DFT results

crystal & space group & system & functional & remark & result & observed \\
\hline
orthorhombic NiGe & - & uniaxially strained by +2.4% along [100], zero transverse strain & DFT (PBEsol) & - & average DOS within approximately ±0.2 eV of the Fermi level 0.308 states/eV per atom; E$_{strain}$ 5.424 meV/atom; uniaxial stress σ (positive in tension) 5.403 GPa & - \\
AgCd2CCl & Imma & Cm order & DFT (r2SCAN) & - & average volume per atom 19 A^3/atom & - \\
Hf$_2$NiFeO$_6$ & R3, #146 & ε$_{biax}$ = +4.5% in the (0001) plane & DFT (PBEsol) & - & length of lattice vector a 5.544 Å; c lattice constant 13.18 Å; crystal density 8.057 g/cm^3; average distance from each atom to its closest neighbor 2.087 Å; distance from nickel to the closest atom in its first coordination shell 2.159 Å; largest Ni–ligand distance in the first coordination shell 2.166 Å & - \\
rock-salt RbI & - & - & DFT (PBE) & - & average volume per atom 53 A^3/atom & volume = 49.47 Å³/atom (diffraction) \\
Cu$_2$SSe & P3m1, #156 & - & DFT (LDA) & - & heat of formation -0.2 eV/atom & - \\
SnSb$_2$Te$_4$ & - & ultrathin sheet, +1.2% in-plane biaxial strain & DFT (PBE) & - & calculated E$_g$ (direct) 0.829 eV & - \\
ZrPtSe4 & P-3m1 & +1.6% biaxial strain in the (0001) plane & LDA (VWN) & - & average DOS within approximately ±0.2 eV of the Fermi level 0.183 states/eV per atom & - \\
Al$_2$AgLiSi$_2$ & P$\bar{3}$m1, #164 & - & DFT (PBE) & - & heat of formation 0.1 eV/atom & - \\
PVTe$_4$ & Cmmm, #65 & under 0.5 GPa & DFT (PBE) & - & magnetization M 0.2 μB per atom & - \\
PbSiCSn & Pmm2, #25 & uniaxial strain ∥ [010]: +1% & rev-vdW-DF2 & - & largest Si–ligand distance in the first coordination shell 1.836 Å; mean transverse normal strain -0.156 % & - \\
ZrO$_2$ & P4$_2$/nmc, #137 & - & DFT (PBEsol) & - & average volume per atom 11 A^3/atom & volume = 11.13 Å³/atom (diffraction) \\
LaZn2 & P6/mmm & +2.25% shear strain between [1-100] and [0001] & PET-OMat-S (machine-learned potential) & - & lowest zone-center optical phonon frequency (negative if imaginary) 106.7 1/cm & - \\
SnSi2Ge3 & Imm2 & -1% uniaxial strain along [001] & DFT (r2SCAN) & - & average volume per atom 23 A^3/atom & - \\
SnBaO$_2$Te & P4/mmm, #123 & - & r2SCAN+D3(BJ) & - & electronic density of states at the Fermi level N(E$_F$) 0.226 states/eV per atom & - \\
B1 CsI & - & - & DFT (PBEsol) & - & length of lattice vector a 7.632 Å; crystal density 3.882 g/cm^3; average distance from each atom to its closest neighbor 3.816 Å & a = 7.66 Å (β, rock-salt); CsI (Pm-3m): density = 4.53 g/cm³ \\
Al$_2$SbAs & P$\bar{4}$m2, #115 & - & DFT (PBEsol) & - & harmonic average of the effective mass of holes over crystal directions 0.188 m₀; Voigt–Reuss–Hill shear modulus 33.18 GPa; E$_{VRH}$ 84.39 GPa; single-crystal elastic constant C11 112.5 GPa; single-crystal elastic constant C12 26.22 GPa & - \\
NbRu$_2$VO$_8$ & Pm, #6 & - & DFT (PBEsol) & - & average volume per atom 11 A^3/atom & - \\
MoWS$_2$Se$_2$ & - & ultrathin sheet, +1.5% in-plane biaxial strain & HSE06@PBE & - & EA 3.7 eV & - \\
ScYO$_3$ & P6$_3$/mmc, #194 & - & DFT (LDA) & - & total energy with respect to the R$\bar{3}$ structure -18.87 meV/atom & - \\
B$_4$P$_2$AsSb & Pmm2, #25 & - & DFT (r2SCAN) & - & largest P–ligand distance in the first coordination shell 2.021 Å & - \\
WSeO$_6$ & P4cc, #103 & - & PET-OMAD-S (machine-learned potential) & - & average volume per atom 13 A^3/atom & - \\
Sn$_2$Ge$_3$Si$_3$ & R3m, #160 & - & DFT (PBE) & doubtful: it includes the strain energy of another functional's geometry & heat of formation 0.1 eV/atom & - \\
MgGeO$_2$ & Amm2, #38 & under 10 GPa & HSE06@PBE & - & calculated E$_g$ (direct) 1.979 eV & - \\
Li$_4$Cl$_3$Br & C2/m, #12 & ε$_{biax}$ = -1.5% in the (001) plane & HSE06@PBE & - & calculated band gap 6.8 eV & - \\